First-principles data

Calculations on Y2GaCu3O6 (C2/m) with HSE06 yield a density of 5.346 g/cm³, a mean distance to the nearest neighbour of 1.922 Å, a lattice constant a of 5.797 Å, a lattice constant b of 10.04 Å, a lattice constant c of 6.026 Å and a β of the conventional cell of 108.9 °. Calculations on RuWCN (Amm2, no. 38) with GGA-PBEsol yield a lowest optical phonon at the zone centre (negative if imaginary) of -81.42 cm⁻¹. With GGA-PBEsol, we obtain for B1 RbI a calculated band gap of 3.79 eV. When RbI (Fm-3m) is measured, the band gap is 6.1 eV (rocksalt). Calculations on Ca3Zn3BiP2H3 (R3, no. 146) with GGA-PBEsol yield a hole mass (harmonic mean over directions) of 0.333 m_e, a shear modulus (Hill average) of 36.55 GPa, a Young's modulus (Hill average) of 90.04 GPa, an elastic constant C11 of 134.4 GPa and an elastic constant C12 of 47.22 GPa. With LDA, we obtain for 1T-PdSe2 (+1.5% shear strain between [0001] and [1-100]) a calculated band gap of 0.00 eV. When PdSe2 (orthorhombic, Pbca) is measured, the band gap is 0.4 eV (polycrystal, thermal gap, p-type). Calculations on MnCo4Tl2In (Pmmm, no. 47) with LDA+SOC yield a net magnetic moment of 0.66 μB/atom. With r²SCAN, we obtain for Tl2At3 (I41/amd) a shear modulus (Hill average) of 5.98 GPa, a Young's modulus (Hill average) of 16.20 GPa, an elastic constant C11 of 33.54 GPa, an elastic constant C12 of 16.26 GPa, an elastic constant C13 of 9.34 GPa and an elastic constant C33 of 31.89 GPa. Calculations on SiGeN2O (P1) (-0.75% biaxial strain in the (001) plane) with HSE06 yield a lattice constant a of 5.246 Å, a lattice constant b of 5.420 Å, a lattice constant c of 5.676 Å, a density of 3.972 g/cm³, a mean distance to the nearest neighbour of 1.698 Å and a shortest distance from Si to its first shell of neighbours of 1.631 Å. With GGA-PBEsol, we obtain for ordered PbS0.5Se0.5 (C2/m, no. 12) (-1% biaxial strain in the (001) plane) a volume of 26.7 Å³/atom. Calculations on InGa2P2As (I-4m2, no. 119) (+3.6% biaxial strain in the (001) plane, other dimensions held) with GGA-PBEsol yield an energy relative to the unstrained cell of 26.18 meV/atom and a mean in-plane stress, positive in tension of 5.001 GPa. With r²SCAN+rVV10, we obtain for HfZrZnIn (I4/mmm, no. 139) a volume of 19.6 Å³/atom. Calculations on HgGaAlTe3Se (P1, no. 1) with PET-OMAD-S+D3(BJ) (machine-learned potential) yield a shear modulus (Hill average) of 18.85 GPa, a Young's modulus (Hill average) of 48.19 GPa, a highest zone-centre vibration of the computed cell of 358.5 cm⁻¹, an energy of mixing from HgGaAlTe4 and HgGaAlSe4 in the I-4 structure of 6.305 meV/atom, a Poisson's ratio (Hill average) of 0.278 and a longitudinal speed of sound in a polycrystal of 3.110 km/s. Calculations on SiF4 (I-43m) (at 8 GPa) with LDA yield a volume of 10.7 Å³/atom. Experiment gives SiF4 (I-43m) at ambient pressure a volume of 15.83 Å³/atom (diffraction). With r²SCAN, we obtain for ZrTi3Au4Al4 (C2/m, no. 12) a mean distance from Ti to its 14 nearest neighbours of 2.942 Å and a mean distance from Zr to its 14 nearest neighbours of 2.999 Å. With r²SCAN, we obtain for LaSeO3F (P-1, no. 2) a lowest optical phonon at the zone centre (negative if imaginary) of 35.67 cm⁻¹, a mean electronic relative permittivity of 2.782 and a long-wavelength refractive index (mean over directions) of 1.668. Calculations on RuN2 (Pnnm) with HSE06 yield a density of states within about 0.4 eV of the Fermi level of 0.247 states/eV per atom. With r²SCAN, we obtain for GaAlS2Se (Cm, no. 8) (remark: without LO-TO splitting) a highest zone-center phonon frequency of 498 cm-1. With PET-MAD-S 1.6 (machine-learned potential), we obtain for Ba8CuAu3 (C2/m) a shear modulus (Hill average) of 10.24 GPa, a Young's modulus (Hill average) of 26.42 GPa, a highest zone-centre vibration of the computed cell of 102.8 cm⁻¹, an energy of mixing from Ba2Cu and Ba2Au in the I4/mmm structure of -1.838 meV/atom, a Poisson's ratio (Hill average) of 0.290 and a longitudinal speed of sound in a polycrystal of 2.430 km/s. Calculations on LiVSeS2 (Cm, no. 8) with MACE-MPA-0 (machine-learned potential) (remark: doubtful: it relaxed to a cell whose proportions differ from the given one's by over 8%) yield a highest zone-centre vibration of the computed cell of 467.9 cm⁻¹. Calculations on Ba2ZnO3 (Cmc2_1, no. 36) with PBE0 yield a calculated band gap of 4.06 eV. Calculations on Si6GeCSn4 (C2) with PET-OMat-S (machine-learned potential) yield a shear modulus (Hill average) of 38.85 GPa, a Young's modulus (Hill average) of 98.08 GPa, a highest zone-centre vibration of the computed cell of 578.5 cm⁻¹, an energy of mixing from Si3GeSn2 and Si3CSn2 in the Imm2 structure of -29.48 meV/atom, a Poisson's ratio (Hill average) of 0.262 and a longitudinal speed of sound in a polycrystal of 5.267 km/s. Calculations on ordered In0.25Ga0.75Sb (Pmm2, no. 25) with mBJ yield a hole mass (harmonic mean over directions) of 0.095 m_e. Calculations on cubic perovskite BaMoO3 (Pm-3m) (-1% uniaxial strain along [111]) with PET-OMAD-S (machine-learned potential) yield an energy relative to the unstrained cell of 0.813 meV/atom and a uniaxial stress, positive in tension of -2.048 GPa. With LDA, we obtain for VGaF6 (R-3, no. 148) (+2.25% biaxial strain in the (0001) plane) (remark: doubtful: it relaxed to a cell whose proportions differ from the given one's by over 8%) a lowest optical phonon at the zone centre (negative if imaginary) of 169.8 cm⁻¹.